C7H4Cl2O (P2_1, no. 4), -1.5% biaxial strain in the (001) plane by rVV10 -> average volume per atom 12 Å³ per atom; vs expt.: unstrained C7H4Cl2O (P21): volume 12.56 Å³/atom (120 K, diffraction)
Cs3Cl2Br (P-6m2, no. 187), -0.8% uniaxial strain along [0001] by DFT-LDA -> average volume per atom 40 Å³ per atom
Ag2Pt4MoTi (P-4m2, no. 115) by EAM (force field) -> K_0 186 GPa
ZnFeHf2 (P4/mmm, no. 123) by DFT (PBEsol) -> K_0 144 GPa
Ga2Zn2YCa (P-3m1, no. 164) by HSE06 hybrid DFT -> mean density of states in a window of roughly ±0.2 eV centred on E_F 0.319 states/eV per atom
Bi2CdS4 (R-3m, no. 166), +1.5% uniaxial strain along [1-100], other dimensions held by PBEsol+D3(BJ) -> orientationally averaged effective hole mass (harmonic average) 0.359 m_e, strain energy E_s 1.798 meV per atom, uniaxial tensile stress (negative in compression) 1.648 GPa
BaP2O4H4 (Ccce, no. 68), -0.5% uniaxial strain along [001] by r²SCAN+D4 -> conduction-band effective mass 0.72 m_e
SbAuF6 (R-3), on the lattice of RuAuF6 by DFT (PBEsol) -> calculated band gap 0.2 eV
Al2Ga3In2N7 (R3m, no. 160) by DFT (PBEsol) -> average volume per atom 12 Å³ per atom
C4H6Cl10Ge4 (P-1), +1% uniaxial strain along [010] by HISS -> calculated band gap 6.0 eV
NiCo2IrSi4 (Pmmm, no. 47) by PET-OMat-S (machine-learned potential) -> K_0 206 GPa
Co6TiSi5 (Cmmm, no. 65), at 6 GPa by r²SCAN+rVV10 -> mean density of states in a window of roughly ±0.4 eV centred on E_F 0.377 states/eV per atom, spin polarization near E_F 15.64 %, largest atomic spin magnetic moment 1.091 Bohr magnetons